matlockite-type BaFCl (P4/nmm) was studied in AM05, where its bulk elastic modulus equals 47 GPa. Experimentally, BaFCl (P4/nmm) has a bulk modulus of 44 GPa (single crystal, 298 K, ultrasonic pulse echo and Brillouin scattering).
SiC (No. 166) was studied in PBEsol, where its bulk elastic modulus equals 199 GPa. Measurements on SiC (β (cubic), F-43m) find a bulk modulus of 224 GPa.
Within optB88-vdW, wurtzite BP is found to have a bulk elastic modulus of 159 GPa. Experimentally, BP (F-43m) has a bulk modulus of 169 GPa.
Ru4Mo3 (R-3m) was studied in PET-OMat-S (machine-learned potential), where its bulk elastic modulus equals 266 GPa.
Within PET-MAD-S 1.6 (machine-learned potential), TaNb2C3 (Immm) is found to have a bulk elastic modulus of 230 GPa.
Within MACE-MPA-0 (machine-learned potential), YIn2GaO6 (yttrium indium gallium oxide) (No. 146) is found to have a bulk elastic modulus of 156 GPa.
Within PET-MAD-S 1.6 (machine-learned potential), ZnCdPF (No. 187) is found to have a bulk elastic modulus of 74 GPa.
Within PET-OMat-S (machine-learned potential), Si-III is found to have a bulk elastic modulus of 82 GPa. Experimentally, it has a bulk modulus of 117 GPa (Si-III (bc8), pressure derivative fixed at 5, compression).
K3Sr (Pm-3m) was studied in r2SCAN, where its bulk elastic modulus equals 5 GPa.
Within PBE+D3, Sb2STe2 (No. 160) is found to have a bulk elastic modulus of 39 GPa.
cubic NbC was studied in PBE, where its bulk elastic modulus equals 301 GPa. Experimentally, it has a bulk modulus of 300 GPa (ultrasonic).
Cu2InScO4 (P-3m1) was studied in PBEsol, where its bulk elastic modulus equals 145 GPa.
BiVO4 (bismuth vanadium oxide) (No. 65) was studied in PET-MAD-S 1.6 (machine-learned potential), where its bulk elastic modulus equals 157 GPa. Experimentally, BiVO4 (C2/c) has a bulk modulus of 150 GPa.
Within PET-OMAD-S (machine-learned potential), ordered GaTe0.5S0.5 (No. 166) is found to have a bulk elastic modulus of 60 GPa.
PtNi3GeSi3 (Pm) was studied in SevenNet-l3i5 (machine-learned potential), where its bulk elastic modulus equals 156 GPa.
Within MACE-MPA-0+D3(BJ) (machine-learned potential), B2 RbI (under 1 GPa pressure) is found to have a bulk elastic modulus of 19 GPa. In experiments on RbI (Pm-3m), the bulk modulus is 13.7 GPa (extrapolated to zero pressure, where this structure is unstable, at 300 K, by x-ray diffraction under compression, on a polycrystal).
Within PET-OMAD-S (machine-learned potential), ordered Sn0.875Si0.125 (No. 215) is found to have a bulk elastic modulus of 44 GPa.
Within MACE-MPA-0 (machine-learned potential), Ta3Ge2Si4 (No. 42) is found to have a bulk elastic modulus of 164 GPa.
Within PBEsol, CrTaC2 (chromium tantalum carbide) (No. 123) is found to have a bulk elastic modulus of 284 GPa.
Within MACE-MPA-0 (machine-learned potential), the Ti-Ta-Mo-Co compound TiTa2MoCo8 (No. 156) is found to have a bulk elastic modulus of 200 GPa.
Within PET-OMat-S (machine-learned potential), ordered In0.2Ga0.4Al0.4N (No. 160) is found to have a bulk elastic modulus of 162 GPa.
BaSrTiZrO6 (Pmmm) was studied in SevenNet-0 (machine-learned potential), where its bulk elastic modulus equals 160 GPa.
Within LDA, SnCuO2 (tin copper oxide) (No. 99) is found to have a bulk elastic modulus of 44 GPa.
ZrGe (zirconium germanide) (No. 225) was studied in optB86b-vdW, where its bulk elastic modulus equals 115 GPa.